At the DFT-PBEsol level, orthorhombic InS shows a volume of 23.0 Å³ per atom. When it is measured, the volume is 23.29 Å³/atom (diffraction).
According to DFT-HSE06, La<sub>3</sub>Y<sub>3</sub>Bi<sub>3</sub>Te<sub>2</sub>Se in #8 (at 3 GPa) has a volume of 30.2 Å³ per atom.
According to DFT-r2SCAN, Sr<sub>4</sub>As<sub>2</sub>BrI in #166 has a volume of 34.7 Å³ per atom.
According to r²SCAN+rVV10, SnFe<sub>3</sub>Ge<sub>2</sub> in #191 has a volume of 15.5 Å³ per atom.
At the PBEsol+D3(BJ) level, SrMgZnGa<sub>2</sub> in #119 shows a volume of 20.6 Å³ per atom.
At the DFT-PBEsol level, C15 ZrCo<sub>2</sub> in #227 (-0.8% uniaxial strain along [001]) shows a volume of 13.1 Å³ per atom. In experiments on unstrained ZrCo2 (Fd-3m), the volume is 13.89 Å³/atom (diffraction).
At the DFT-HSE06 level, Li2SnSSe2 in Imm2 shows a volume of 24.3 Å³ per atom.
According to rVV10, GeBiSe<sub>3</sub> in #162 has a volume of 28.8 Å³ per atom.